DFT results

ZnMn [P4/mmm, no. 123] by MS-PBEl → volume 13.5 Å³ per atom [measured: ZnMn (Pm-3m): volume = 14.47 Å³/atom (diffraction)]
AgRu$_{4}$Ir [P3m1, no. 156] by HISS → volume 13.8 Å³ per atom